First-principles data

GGA-PBEsol gives LuAlO3 (space group Imma) a density of 8.359 g/cm³, a mean distance to the nearest neighbour of 1.946 Å, a lattice constant a of 5.166 Å, a lattice constant b of 7.414 Å, a lattice constant c of 5.185 Å and a mean distance from Lu to its 12 nearest neighbours of 2.620 Å. In the lab, LuAlO3 (perovskite, Pnma) shows a density of 8.34 g/cm³ (single crystal). GGA-PBEsol predicts that Sn2SiHfO8 (space group Pmmm) has a density of 7.012 g/cm³, a mean distance to the nearest neighbour of 1.959 Å, a lattice constant a of 3.087 Å, a lattice constant b of 6.588 Å, a lattice constant c of 6.660 Å and a mean distance from Sn to its 6 nearest neighbours of 2.062 Å. LDA gives CdMg4ZnSe6 (space group P3m1) a density of 4.150 g/cm³, a mean distance to the nearest neighbour of 2.514 Å, a lattice constant a of 4.135 Å, a lattice constant c of 20.24 Å, a mean distance from Zn to its 4 nearest neighbours of 2.472 Å and a mean distance from Mg to its 4 nearest neighbours of 2.535 Å. GGA-PBEsol gives Sr2PbHfO6 (space group Fm-3m) a density of 7.594 g/cm³, a mean distance to the nearest neighbour of 2.224 Å, a lattice constant a of 8.314 Å and a mean distance from Sr to its 12 nearest neighbours of 2.940 Å. GGA-PBE predicts that HfZr3C4 (space group Cmmm) has a density of 8.025 g/cm³, a mean distance to the nearest neighbour of 2.342 Å, a lattice constant a of 6.639 Å, a lattice constant b of 9.390 Å, a lattice constant c of 3.320 Å and a mean distance from C to its 6 nearest neighbours of 2.348 Å. GGA-PBEsol predicts that In2AlGaO6 (space group R3) has a density of 6.440 g/cm³, a mean distance to the nearest neighbour of 1.977 Å, a lattice constant a of 5.236 Å, a lattice constant c of 13.76 Å, a mean distance from Ga to its 6 nearest neighbours of 2.035 Å and a mean distance from Al to its 6 nearest neighbours of 1.949 Å. GGA-PBEsol predicts that LiFeVO4 (space group Cmcm) has a density of 4.020 g/cm³, a mean distance to the nearest neighbour of 1.787 Å, a lattice constant a of 5.672 Å, a lattice constant b of 8.523 Å, a lattice constant c of 6.074 Å and a mean distance from Fe to its 6 nearest neighbours of 2.071 Å. GGA-PBEsol predicts that TiNbCN (space group I-4m2) has a density of 6.770 g/cm³, a mean distance to the nearest neighbour of 2.136 Å, a lattice constant a of 4.338 Å, a lattice constant c of 8.695 Å, a mean distance from N to its 6 nearest neighbours of 2.187 Å and a mean distance from C to its 6 nearest neighbours of 2.155 Å. GGA-PBEsol predicts that Zn5HgS4Se2 (space group Cm) has a density of 5.324 g/cm³, a mean distance to the nearest neighbour of 2.356 Å, a lattice constant a of 6.772 Å, a lattice constant b of 11.73 Å, a lattice constant c of 6.777 Å and a β of the conventional cell of 109.4 °. r²SCAN predicts that InAlP2 (space group Cm) has a density of 3.689 g/cm³, a mean distance to the nearest neighbour of 2.409 Å, a lattice constant a of 20.87 Å, a lattice constant b of 4.005 Å, a lattice constant c of 6.582 Å and a β of the conventional cell of 90.01 °. GGA-PBE predicts that Al2BP3 (space group Pm) has a density of 2.483 g/cm³, a mean distance to the nearest neighbour of 2.162 Å, a lattice constant a of 6.437 Å, a lattice constant b of 3.632 Å, a lattice constant c of 9.022 Å and a β of the conventional cell of 91.38 °. r²SCAN gives LiAg2In2 (space group R-3m) a density of 7.727 g/cm³, a mean distance to the nearest neighbour of 2.820 Å, a lattice constant a of 4.796 Å, a lattice constant c of 14.64 Å, a mean distance from Li to its 8 nearest neighbours of 2.977 Å and a mean distance from Ag to its 8 nearest neighbours of 2.895 Å. GGA-PBE gives Zn4Te3Se (space group P-43m) a density of 5.365 g/cm³, a mean distance to the nearest neighbour of 2.583 Å, a lattice constant a of 6.072 Å, a mean distance from Te to its 4 nearest neighbours of 2.662 Å and a mean distance from Se to its 4 nearest neighbours of 2.535 Å. GGA-PBE predicts that K2NaLiAu4S4 (space group Imm2) has a density of 5.159 g/cm³, a mean distance to the nearest neighbour of 2.528 Å, a lattice constant a of 5.970 Å, a lattice constant c of 7.881 Å, a mean distance from Na to its 4 nearest neighbours of 3.146 Å and a mean distance from Li to its 4 nearest neighbours of 2.786 Å. r²SCAN gives TaNb2Sb (space group Ama2) a density of 11.04 g/cm³, a mean distance to the nearest neighbour of 2.713 Å, a lattice constant a of 5.267 Å, a lattice constant b of 7.470 Å, a lattice constant c of 7.470 Å and a mean distance from Nb to its 14 nearest neighbours of 3.067 Å. GGA-PBEsol gives Hf2Zr4TiNbO16 (space group Imm2) a density of 6.333 g/cm³, a mean distance to the nearest neighbour of 2.036 Å, a lattice constant a of 6.781 Å, a lattice constant b of 6.806 Å, a lattice constant c of 12.71 Å and a mean distance from Ti to its 6 nearest neighbours of 2.013 Å. GGA-PBEsol predicts that Ba2PbAs2O8 (space group P1) has a density of 6.253 g/cm³, a mean distance to the nearest neighbour of 1.908 Å, a lattice constant a of 5.624 Å, a lattice constant b of 5.779 Å, a lattice constant c of 7.665 Å and a mean distance from Pb to its 5 nearest neighbours of 2.524 Å. GGA-PBEsol gives BPS3O (space group P1) a density of 2.542 g/cm³, a mean distance to the nearest neighbour of 1.722 Å, a lattice constant a of 4.931 Å, a lattice constant b of 5.175 Å, a lattice constant c of 5.193 Å and a mean distance from O to its 2 nearest neighbours of 1.526 Å. GGA-PBE predicts that Si2N2O (space group Cmc21) has a density of 2.730 g/cm³, a mean distance to the nearest neighbour of 1.677 Å, a lattice constant a of 8.966 Å, a lattice constant b of 5.550 Å, a lattice constant c of 4.898 Å and a mean distance from Si to its 4 nearest neighbours of 1.714 Å. Experimentally, Si2N2O (Cmc21) has a density of 2.81 g/cm³ (orthorhombic, theoretical density) and a = 8.871, b = 5.491, c = 4.85 Å (diffraction, on the paper's own axes). GGA-PBEsol gives Sn2ZrTiO6 (space group P4mm) a density of 5.819 g/cm³, a mean distance to the nearest neighbour of 1.995 Å, a lattice constant a of 5.544 Å, a lattice constant c of 4.388 Å and a mean distance from Sn to its 8 nearest neighbours of 2.622 Å. GGA-PBEsol predicts that LiNbF3 (space group R-3c) has a density of 4.646 g/cm³, a mean distance to the nearest neighbour of 1.927 Å, a lattice constant a of 5.696 Å, a lattice constant c of 11.97 Å and a mean distance from Nb to its 6 nearest neighbours of 2.158 Å. GGA-PBEsol gives Cd2SeS (space group P-4m2) a density of 5.266 g/cm³, a mean distance to the nearest neighbour of 2.561 Å, a mean distance from S to its 4 nearest neighbours of 2.540 Å and a mean distance from Se to its 4 nearest neighbours of 2.624 Å. GGA-PBEsol gives Zn3F2Br4 (space group I4/mmm) a density of 4.261 g/cm³, a mean distance to the nearest neighbour of 2.231 Å, a lattice constant a of 7.469 Å, a lattice constant c of 7.737 Å and a mean distance from Zn to its 2 nearest neighbours of 2.113 Å. GGA-PBE gives Al7InN4P4 (space group Cm) a density of 3.213 g/cm³, a mean distance to the nearest neighbour of 2.054 Å, a lattice constant a of 11.57 Å, a lattice constant b of 7.024 Å, a lattice constant c of 8.364 Å and a β of the conventional cell of 132.7 °.